compound & symmetry & system & method & remark & result & measured \\
\hline
rhombohedral MgGeO$_2$ & R-3m, no. 166 & - & GGA-PBEsol & - & Debye temperature from elastic constants 540.9 K & - \\
NaCl (table salt) & - & - & GGA-PBEsol & - & theoretical energy band gap 5.0 eV & band gap = 8.5 eV (NaCl structure, approximate value) \\
beta-tin & I4$_1$/amd, no. 141 & -2.4% biaxial strain in the (001) plane, other dimensions held & PBEsol+SOC & - & D(E) averaged from about 0.2 eV below to about 0.2 eV above E$_F$ 0.434 states/eV per atom; mean carrier speed at the Fermi energy 13.12 10⁵ m/s & - \\
tetragonal GaAlN$_2$ & P4/mmm, no. 123 & +1.2% biaxial strain in the (001) plane & PBEsol+D3 & - & strain energy 3.418 meV/atom; average in-plane normal stress (+ tensile, − compressive) 5.046 GPa & - \\
MgGeN2 & P3m1 & +1.5% biaxial strain in the (0001) plane & DFT-LDA & doubtful: the gap is so narrow that the bands may be crossed or inverted & theoretical energy band gap 0.1 eV & MgGeN2 (Pna21): band gap = 4.28 eV (film, optical transmittance) \\
PbSe & Fm-3m & on the lattice of BaSe & PBE+SOC & - & theoretical lowest direct bandgap 0.505 eV & unstrained PbSe (rocksalt, Fm-3m): smallest direct gap = 0.29 eV (300 K, direct) \\
tetragonal TiAlN$_2$ & P4/mmm, no. 123 & - & GGA-PBEsol & - & theoretical energy band gap 0.0 eV & - \\
rutile iridium dioxide & - & - & r²SCAN & doubtful: it includes the strain energy of another functional's geometry & enthalpy of formation -0.9 eV/atom & formation enthalpy = -249.4 kJ/mol (tetragonal, 298 K) \\
rock-salt ScAs & Fm-3m & +1% biaxial strain in the (001) plane & PW91 & - & D(E) averaged from about 0.2 eV below to about 0.2 eV above E$_F$ 0.134 states/eV per atom & - \\
rock-salt LaAs & Fm-3m & - & DFT-LDA & - & theoretical energy band gap 0.0 eV & - \\
antifluorite lithia & - & at 5 GPa & rigid-ion Morse (force field) & - & V/N 8 A^3/atom & Li2O (Fm-3m) at ambient pressure: volume = 8.26 Å³/atom (diffraction) \\
Al3PAs2 & P3m1 & +2% biaxial strain in the (10-10) plane & GGA-PBEsol & - & m$_e$* 0.33 m₀ & - \\
half-Heusler LuPdSb & F-43m & - & DFT-LDA & - & K$_0$ 114 GPa & - \\
trigonal TiMoGe & P3m1, no. 156 & - & GGA-PBE & - & enthalpy of formation 0.0 eV/atom & - \\
Ca$_3$PCl$_3$ perovskite & - & - & SCAN & - & V/N 26 A^3/atom & volume = 26.22 Å³/atom (diffraction) \\
tetragonal GaBSb$_2$ & P-4m2, no. 115 & - & LAK & - & V/N 24 A^3/atom & - \\
tetragonal TiTa$_2$NbN$_4$ & I-4m2, no. 119 & - & GGA-PBE & - & D(E) averaged from about 0.2 eV below to about 0.2 eV above E$_F$ 0.452 states/eV per atom & - \\
trigonal B$_2$NP & P3m1, no. 156 & - & GW (G0W0@PBE) & - & theoretical energy band gap 1.3 eV & - \\
D022 TiAl3 & I4/mmm & +1.5% biaxial strain in the (001) plane & GGA-PBEsol & without LO-TO splitting & ω$_{max}$(Γ) 329 cm-1 & - \\
fluorite-type nickel disilicide & - & -1.5% uniaxial strain along [001] & GGA-PBEsol & - & ρ$_{ab}$ (phonon-limited, 300 K) 10.87 μΩ cm; phonon-limited electrical resistivity ρ$_c$ at 300 K 11.56 μΩ cm; electron-phonon coupling constant λ 0.270; average distance an electron travels between collisions at 300 K 13.38 nm & unstrained NiSi2 (Fm-3m): resistivity = 50 μΩ cm (295 K), resistivity = 50 μΩ cm (approximate) \\
hexagonal BaScGeH & P-6m2, no. 187 & - & PET-OMAD-S (machine-learned potential) & - & K$_0$ 46 GPa & - \\
beta-cristobalite SiO2 & I-42d & at 8 GPa & DFT-LDA & - & m$_e$* 0.73 m₀ & SiO2 (amorphous): electron mass = 0.5 m_e (film, tunnelling effective mass, thermally grown thin oxide, Fowler-Nordheim tunnelling) \\
zincblende SiGe & F-43m, no. 216 & -0.8% biaxial strain in the (001) plane & r²SCAN & - & theoretical energy band gap 0.7 eV & Si0.5Ge0.5 (alloy, amorphous): optical gap = 1.45 eV (film, hydrogenated a-Si,Ge:H, about 50 at.% Ge, glow discharge, Tauc plot) \\
AlB2-type vanadium diboride & P6/mmm, no. 191 & - & DFT-LDA & - & V/N 8 A^3/atom & volume = 7.93 Å³/atom (295 K, diffraction) \\
trigonal Zr$_2$N$_2$S & P-3m1, no. 164 & at 2 GPa & WC & - & V/N 14 A^3/atom & Zr2N2S (P-3m1) at ambient pressure: volume = 14.43 Å³/atom (diffraction) \\
zincblende cadmium selenide & - & -0.5% biaxial strain in the (001) plane & RPBE & - & theoretical lowest direct bandgap 0.569 eV & unstrained CdSe (zincblende, F-43m): band gap = 1.7 eV (300 K) \\
GaP (gallium(III) phosphide) & - & - & GGA-PBEsol & - & polycrystalline longitudinal sound velocity 6.130 km s⁻¹; shear sound speed (polycrystalline) 3.587 km s⁻¹; Debye temperature from elastic constants 435.6 K & longitudinal speed of sound = 6.3 km/s, transverse speed of sound = 3.75 km/s, Debye temperature = 446 K (300 K) \\
Li4I3Br & Pm-3m & - & GGA-PBEsol & doubtful: the cell and its end members may not have kept one structure & E$_{mix}$ (ref. LiBr and LiI, both Fm-3m) 18.33 meV/atom & - \\
cubic Na$_4$BrF$_3$ & Pm-3m, no. 221 & - & GGA-PBEsol & - & V/N 17 A^3/atom & - \\
cubic ZrHf$_3$N$_4$ & Pm-3m, no. 221 & - & PW91 & - & V/N 12 A^3/atom & - \\
zincblende cadmium(II) sulfide & - & - & GGA-PBEsol & - & theoretical energy band gap 1.0 eV & band gap = 2.4 eV (sphalerite) \\
half-Heusler yttrium platinum antimonide & - & at 1 GPa & HSE06@PBE & - & theoretical lowest direct bandgap 1.018 eV & YPtSb (F-43m) at ambient pressure: band gap = 0.16 eV (high-temperature resistivity) \\